DFT results

With HSE12, we obtain for PtAu$_{2}$ (space group #164) a calculated band gap E$_{g}$ of 0.00 eV.
Calculations on K2NaInF6 (space group Fm-3m) with DD-PBE0 yield a calculated band gap E$_{g}$ of 11.38 eV.
Calculations on Ba$_{3}$MgZn$_{2}$Cu$_{6}$ (space group #12) with HSEsol yield a calculated band gap E$_{g}$ of 0.00 eV.
Calculations on NiAg$_{3}$In$_{2}$ (space group #164) with HISS yield a calculated band gap E$_{g}$ of 0.00 eV.
Calculations on In$_{3}$GaP$_{2}$Sb$_{2}$ (space group #5) (+3% biaxial strain in (100), no Poisson relaxation) with DFT-r2SCAN (remark: doubtful: the gap is so narrow that the bands may be crossed or inverted) yield a calculated band gap E$_{g}$ of 0.09 eV.
With DFT-HSE06, we obtain for Hf3N4 (space group C2/m) a calculated band gap E$_{g}$ of 1.93 eV. As measured, Hf3N4 (I-43d) has a band gap of 1.8 eV (at an unstated temperature, by x-ray absorption and emission).
With DD-r2SCANH, we obtain for BaPb$_{2}$Br$_{5}$Cl (space group #8) a calculated band gap E$_{g}$ of 5.19 eV.
Calculations on FrYSe$_{2}$ (space group #166) (uniaxial strain ∥ [11$\bar{2}$0]: +1.6%) with LDA+SOC yield a calculated band gap E$_{g}$ of 1.50 eV.
Calculations on ordered Si$_{0.5}$Ge$_{0.125}$Sn$_{0.375}$ (space group #25) (at 2 GPa) with DFT-HSE06 yield a calculated band gap E$_{g}$ of 0.38 eV.
Calculations on Ga$_{2}$Al$_{2}$As$_{3}$Sb (space group #35) with MN15 yield a calculated band gap E$_{g}$ of 2.34 eV.
Calculations on InP with DD-RSH-CAM yield a calculated band gap E$_{g}$ of 1.30 eV. Measurements on it find a band gap of 1.3 eV (sphalerite).
With DFT-PBEsol, we obtain for TeO$_{2}$ (space group #43) (uniaxial strain ∥ [010]: +1%) (remark: doubtful: it relaxed to a cell whose proportions differ from the given one's by over 8%) a calculated band gap E$_{g}$ of 3.31 eV. When unstrained TeO2 (amorphous) is measured, the optical gap is 3.37 eV.